Calculated properties

VTi2Pt2S10 in P-3m1 / r2SCAN+D3(BJ) / atomic volume 18.9 Å3/atom
KLiInAs in R3m / r2SCAN / formation energy -0.53 eV/atom
lanthanum scandate (LaScO3) in Imma / PBEsol / theoretical lowest direct band-gap energy E_dir 3.957 eV [experimental value: LaScO3 (Pnma): band gap 6.0 eV (onset of optical conductivity)]
AgSc2AsSe2 in I-4m2 / r2SCANh / theoretical bandgap energy 1.86 eV
yttrium orthoferrite (YFeO3) in Imma / PBEsol (remark: doubtful) / atomic volume 10.5 Å3/atom [experimental value: YFeO3 (Pnma): volume 11.19 Å³/atom (diffraction)]
NaInAs in C2/m / TM / average DOS within approximately ±0.2 eV of the Fermi level 0.064 states/eV per atom
ordered InP0.2Sb0.8 in Cmmm / r2SCAN / formation energy 0.12 eV/atom
AgCuAl2S4 in I-42m / r2SCAN / directional harmonic mean hole mass ⟨1/m_h*⟩⁻¹ 0.712 mₑ
C10H10Br6IN2P in C2/m / r2SCAN+D3(BJ) / atomic volume 16.0 Å3/atom
CrPt5 in Pm, +1.2% [010] uniaxial strain / HSE06 / theoretical bandgap energy 0.00 eV
Mg2SiO4 in P-3m1 / BLYP / directional harmonic mean hole mass ⟨1/m_h*⟩⁻¹ 3.443 mₑ
Fe2MnNi in Fm-3m, lattice fixed to that of Fe2MnPt / PBEsol / theoretical bandgap energy 0.00 eV
Ta2NbS6 in P-31m / r2SCAN+D3(BJ) / formation energy -1.25 eV/atom
rubidium lead tribromide (RbPbBr3) in Pnma, lattice fixed to that of CsPbBr3 / r2SCAN / directional harmonic mean hole mass ⟨1/m_h*⟩⁻¹ 1.884 mₑ
PAt3 in R-3, under biaxial strain of +0.75% in the (0001) plane / HSE06+D3(BJ) / atomic volume 37.1 Å3/atom
K4LiCuAsBi in Cm / PET-OMAD-S (machine-learned potential) (remark: without LO-TO splitting) / highest-frequency Γ mode without LO–TO splitting 439 cm^-1
Ru3Zn in Imm2 / PBEsol / ρ 11.39 g/cm^3 / mean nearest-neighbour distance 2.580 angstrom / lattice parameter a 2.703 angstrom / lattice parameter b 8.648 angstrom / unit cell dimension c 4.597 angstrom / avg. NN distance at the Ru site (12 neighbors) 2.666 angstrom
ordered Zr0.75Hf0.25O2 in Pmm2 / r2SCAN / theoretical bandgap energy 4.68 eV
ordered CaBiO2I0.25Br0.75 in Cm, under biaxial strain of -0.5% in the (010) plane / vdW-DF-C09 / theoretical bandgap energy 3.04 eV
C9H3BCl4F2N2 in P-1, at 3 GPa / r2SCAN+D4 / theoretical lowest direct band-gap energy E_dir 1.560 eV
AuGa2 in Cmce / PBEsol / average DOS within approximately ±0.4 eV of the Fermi level 0.320 states/eV per atom
La2CuAu3In4 in P-4m2 / PET-MAD-S 1.6 (machine-learned potential) / formation energy -0.59 eV/atom
TbPtC2 in Amm2, +2% uniaxial strain along [100], other dimensions held / mBEEF / theoretical bandgap energy 0.00 eV
LiVRuSi in F-43m / PET-OMat-S (machine-learned potential) / longitudinal wave speed c_L in a polycrystal 6.830 km s⁻¹ / speed of sound (shear waves, polycrystal) 3.798 km s⁻¹ / Debye characteristic temperature from elastic data 542.2 K